Computed values

According to r²SCAN+U+rVV10, NaVO2 in R-3m has a largest site-resolved magnetic moment of 1.51 μB and a magnetization of 0.00 T. In experiments on NaVO2 (C2/m), the ordered moment is 0.98 μB (powder, for V).

According to DFT-r2SCAN, CaCuSi in P63/mmc has a largest site-resolved magnetic moment of 0.04 μB, a magnetization of 0.04 T and an absolute DOS spin polarization at E_F of 46 %.

At the DFT-PBE level, GdTa2B6 in P6/mmm, hexagonal shows a largest site-resolved magnetic moment of 6.77 μB, a magnetization of 0.00 T, an absolute DOS spin polarization at E_F of 0.0 % and a ferromagnetic stabilization energy relative to the lowest competing magnetic order of -2 meV per magnetic atom.

According to DFT-PBE, NaVTe2 in P-3m1, trigonal has a largest site-resolved magnetic moment of 2.07 μB, a magnetization of 0.22 T, an absolute DOS spin polarization at E_F of 98 % and a ferromagnetic stabilization energy relative to the lowest competing magnetic order of 12 meV per magnetic atom.

At the r²SCAN+U level, Sr4CoRe2O12 in R-3m, rhombohedral shows a largest site-resolved magnetic moment of 2.62 μB, a magnetization of 0.00 T and a ferromagnetic stabilization energy relative to the lowest competing magnetic order of -1 meV per magnetic atom.

According to r²SCAN+rVV10, Cu3FeCl6 in R-3, rhombohedral has a largest site-resolved magnetic moment of 3.76 μB, a magnetization of 0.00 T and a ferromagnetic stabilization energy relative to the lowest competing magnetic order of -11.7 meV per magnetic atom.

At the r²SCAN+U+rVV10 level, Ba2CoO3I in Pmc2_1, orthorhombic shows a largest site-resolved magnetic moment of 2.74 μB, a magnetization of 0.00 T and a ferromagnetic stabilization energy relative to the lowest competing magnetic order of -17 meV per magnetic atom.

According to DFT-r2SCAN, ThMn2CoGe in I4mm has a largest site-resolved magnetic moment of 3.48 μB, a magnetization of 0.00 T, an absolute DOS spin polarization at E_F of 0.0 % and a ferromagnetic stabilization energy relative to the lowest competing magnetic order of -42 meV per magnetic atom.

According to DFT-r2SCAN, cubic CaMn7O12 has a largest site-resolved magnetic moment of 3.37 μB, a magnetization of 1.58 T, an absolute DOS spin polarization at E_F of 100 % and a ferromagnetic stabilization energy relative to the lowest competing magnetic order of 11 meV per magnetic atom.

According to DFT-r2SCAN, CmF4 in Imma, orthorhombic has a largest site-resolved magnetic moment of 5.48 μB, a magnetization of 0.00 T and a ferromagnetic stabilization energy relative to the lowest competing magnetic order of -2 meV per magnetic atom.

According to r²SCAN+U, Ag3FeSc3RhO9 in P3m1, trigonal (remark: the magnetic order is undecided) has a largest site-resolved magnetic moment of 3.80 μB and a magnetization of 0.09 T.

According to r²SCAN+U, BaMoO3 in P4/mbm has a largest site-resolved magnetic moment of 1.01 μB, a magnetization of 0.00 T and a ferromagnetic stabilization energy relative to the lowest competing magnetic order of -173 meV per magnetic atom.

At the DFT-r2SCAN level, CsFe2Se3 in Cmcm shows a largest site-resolved magnetic moment of 3.22 μB, a magnetization of 0.00 T and a ferromagnetic stabilization energy relative to the lowest competing magnetic order of -448 meV per magnetic atom. As measured, it has an ordered moment of 1.77 μB (for Fe, 3 K, neutron powder diffraction).

At the r²SCAN+U level, RhMoF6 in R-3, rhombohedral (remark: the magnetic order is undecided) shows a largest site-resolved magnetic moment of 1.74 μB, a magnetization of 0.34 T and a ferromagnetic stabilization energy relative to the lowest competing magnetic order of 0.0 meV per magnetic atom.

At the r²SCAN+U level, RbMnCl4 in R-3, rhombohedral shows a largest site-resolved magnetic moment of 3.78 μB, a magnetization of 0.28 T and a ferromagnetic stabilization energy relative to the lowest competing magnetic order of 28 meV per magnetic atom.

At the r²SCAN+U level, SnVF6 in R-3, rhombohedral (remark: the magnetic order is undecided) shows a largest site-resolved magnetic moment of 2.29 μB, a magnetization of 0.32 T and a ferromagnetic stabilization energy relative to the lowest competing magnetic order of -0.2 meV per magnetic atom.